* CoAgIr (Imm2), (100) surface, 5.4 Å film: PBEsol (remark: doubtful) spin polarization near the Fermi level -53.82 %
* Co-Fe-Al compound Co2FeAl (No. 225): LDA (remark: doubtful: the average over energy may be far from the value at the Fermi level itself, and can even change the other way) spin polarization near the Fermi level -18.65 %
* zirconium chromium aluminum carbide ZrCr3Al2C2 (No. 156), Mn_Cr (site 1 of 3), 1 in 12: PBEsol spin polarization near the Fermi level 7.41 %
* CoFe2 (Cmmm): LDA spin polarization near the Fermi level -16.29 %, largest atomic spin magnetic moment 2.588 Bohr magnetons
* beta-MnO2(100) slab, 8.9 Å film: PBE (remark: not the ground state; doubtful) spin polarization near the Fermi level 99.81 %
* Ni-Ga compound Ni3Ga, (111)-oriented film, about 8 Å thick, with Ge for the outermost Ga: PBEsol spin polarization near the Fermi level -36.23 %
* Fe (Im-3m): LDA (remark: doubtful) spin polarization near the Fermi level 30.18 %
* Au-Cu compound Au3Cu, (111)-oriented film, about 9 Å thick, with Ni for the outermost Au: PBEsol spin polarization near the Fermi level -70.45 %, largest atomic spin magnetic moment 0.631 Bohr magnetons
* L12 PtNi3(111) slab, 6.3 Å film: LDA spin polarization near the Fermi level -68.45 %, largest atomic spin magnetic moment 0.769 Bohr magnetons
* Rh-Co compound RhCo (No. 187), (11-20)-oriented surface, 7.9 Å film: PBEsol spin polarization near the Fermi level -23.50 %, largest atomic spin magnetic moment 2.014 Bohr magnetons
* Co-Ag-Cu compound CoAgCu2 (No. 123), (110)-oriented surface, 5.7 Å film: PBE spin polarization near the Fermi level -48.40 %, largest atomic spin magnetic moment 1.760 Bohr magnetons
* Co-Ag-Al compound CoAgAl2 (No. 123), (110)-oriented surface, 8.1 Å film: PBEsol (remark: doubtful) spin polarization near the Fermi level -6.20 %
* Cu-Al compound Cu3Al2, (001)-oriented film, about 10 Å thick ({103} on the underlying tetragonal axes), with Co for the outermost Al: LDA spin polarization near the Fermi level -47.94 %, largest atomic spin magnetic moment 0.904 Bohr magnetons
* CoAl (P213), neutral Co-on-Al antisite, 32-atom cell: PBE spin polarization near the Fermi level -19.41 %, total magnetization of the cell 8.017 Bohr magnetons, largest atomic spin magnetic moment 1.546 Bohr magnetons
* NiO (Fm-3m), (001) surface, 4.2 Å film: PBE (remark: not the ground state) spin polarization near the Fermi level -21.05 %, largest atomic spin magnetic moment 1.406 Bohr magnetons
* vanadium tin platinum sulfide VSn2PtS8 (No. 3), 2D form, 1 layer: PBE+D3(BJ) spin polarization near the Fermi level 99.87 %, largest atomic spin magnetic moment 0.985 Bohr magnetons
* iron zinc oxide Fe5ZnO8 (No. 216): PBEsol spin polarization near the Fermi level -26.82 %, largest atomic spin magnetic moment 3.691 Bohr magnetons
* fcc Co: PBEsol spin polarization near the Fermi level -60.81 %, largest atomic spin magnetic moment 1.604 Bohr magnetons, intraband plasma frequency ω_p (isotropic average) 7.519 eV, ⟨ρλ⟩ (orientational average) 4.439 10⁻¹⁶ Ω m² [measured: Co (P63/mmc): plasma energy = 3.97 eV (Drude fit by eye to infrared optical constants), product of resistivity and mean free path = 12.2 10⁻¹⁶ Ω m² (film, by Fuchs' model, Fuchs-Sondheimer fit of resistivity against thickness); Co (cubic close-packed (fcc), nanocrystalline, Fm-3m): ordered moment = 1.8 μB (film, 21.6 nm, for Co, 300 K, SQUID magnetometry)]
* L12 NiPt3: PBE spin polarization near the Fermi level -30.23 %, largest atomic spin magnetic moment 0.696 Bohr magnetons
* Heusler VMn2Al (No. 225): PW91 (remark: doubtful: the average over energy may be far from the value at the Fermi level itself, and can even change the other way) spin polarization near the Fermi level -70.72 %
* W-Co compound WCo2 (No. 227): rVV10 (remark: doubtful: the result may owe much to the strain of another method's geometry) spin polarization near the Fermi level -1.49 %, largest atomic spin magnetic moment 0.046 Bohr magnetons
* tetrataenite (NiFe), (110)-oriented surface, 10.5 Å film: PBEsol (remark: doubtful) spin polarization near the Fermi level -61.29 %
* MnCo2Ge (Fm-3m), Ni substituting for Co, 6.25% Ni: vdW-DF-C09 (remark: doubtful: the average over energy may be far from the value at the Fermi level itself, and can even change the other way) spin polarization near the Fermi level 36.59 %
* manganese iron telluride MnFeTe2 (No. 164), (11-20)-oriented surface, 4.1 Å film: PBE spin polarization near the Fermi level -8.19 %, largest atomic spin magnetic moment 4.063 Bohr magnetons
* lithium iron germanide LiFe6Ge4 (No. 166): PBEsol (remark: doubtful) spin polarization near the Fermi level -37.86 %
* titanium bromide TiBr3 (No. 148), neutral Ti_Br, 32-atom cell: vdW-DF-C09 spin polarization near the Fermi level 65.74 %, total magnetization of the cell 8.999 Bohr magnetons, largest atomic spin magnetic moment 1.272 Bohr magnetons
* half-Heusler NiMnSb(110) slab, 8.2 Å film: PBEsol (remark: doubtful: the average over energy may be far from the value at the Fermi level itself, and can even change the other way) spin polarization near the Fermi level 61.40 %
* VSiC2 (No. 156), neutral Vac_V (site 1 of 2), 32-atom cell: PBEsol spin polarization near the Fermi level 2.16 %, total magnetization of the cell 0.145 Bohr magnetons, largest atomic spin magnetic moment 0.025 Bohr magnetons
* MnVO4 (Cmmm): PBE (remark: doubtful) spin polarization near the Fermi level 19.75 %
* L12 Fe3Pt(111) slab, 8.5 Å film: WC spin polarization near the Fermi level -49.76 %, largest atomic spin magnetic moment 2.698 Bohr magnetons
* thorium cobalt silicide ThCo2Si2 (No. 139), As_Si, 1 in 10: r²SCAN (remark: doubtful: the average over energy may be far from the value at the Fermi level itself, and can even change the other way) spin polarization near the Fermi level 16.75 %
* ThCr2Si2-type CeNi2As2(100) slab, 4.0 Å film: PBEsol spin polarization near the Fermi level 64.18 %